r2SCAN+rVV10 run on GeSe3 [P1] finished: magnetic moment per atom = 0.00 μB per atom
r2SCAN+D4 run on As2Se3 [R-3m] finished: formation enthalpy = -0.10 eV/atom; vs experimental value: As2Se3 (P21/c): formation enthalpy -85.9 kJ/mol, or -0.178 eV per atom (at 298 K, by fluorine combustion calorimetry)
r2SCAN+rVV10 run on LiAlHO [Cm, #8] finished: theoretical density = 2.31 g/cm3, E_compound − E_competing phases = 58 meV per atom, cohesion energy = 4.23 eV/atom, Fermi-level density of states = 0.06 per eV per atom
r2SCAN+U+rVV10 run on FeScSb2O6 [Immm, #71] finished: formation enthalpy = -1.95 eV/atom
DFT-r2SCAN run on RuIrO3 [Pm, #6] finished: average volume per atom = 11.0 Å^3/atom
DFT-r2SCAN run on Fe5B3 [I4/mcm], (105) surface finished: surface formation energy = 2.79 J m⁻²
DFT-HSE06 run on Na2Mg6(CO3)7 [P-3c1] finished: computed direct gap Eg^dir = 7.19 eV, theoretical density = 2.93 g/cm3, E_compound − E_competing phases = 11 meV per atom
DFT-r2SCAN run on BaSn2AsN [Pna2_1, #33] finished: average volume per atom = 27.9 Å^3/atom
DFT-r2SCAN run on ZrB3 [P-6m2, #187] finished: formation enthalpy = -0.72 eV/atom
DFT-r2SCAN run on Li6TiSi [Pmn2_1, #31] (remark: the magnetic order is undecided) finished: maximum local moment m_max = 0.40 μ_B, magnetization = 0.00 T, spin polarization ratio at the Fermi energy (absolute value) = 0.00 %, energy gain of the FM state over the most stable alternative spin configuration = 0.0 meV per magnetic atom
r2SCAN+rVV10 run on Al2SnAs2 [P3m1, #156] finished: theoretical density = 4.50 g/cm3, E_compound − E_competing phases = 40 meV per atom, cohesion energy = 3.86 eV/atom, Fermi-level density of states = 0.11 per eV per atom
r2SCAN+U run on Ni3TeO6 [Pnnm] finished: formation enthalpy = -1.07 eV/atom; vs experimental value: Ni3TeO6 (R3): formation enthalpy -1265 kJ/mol (powder, 298 K, transpiration vapour pressure)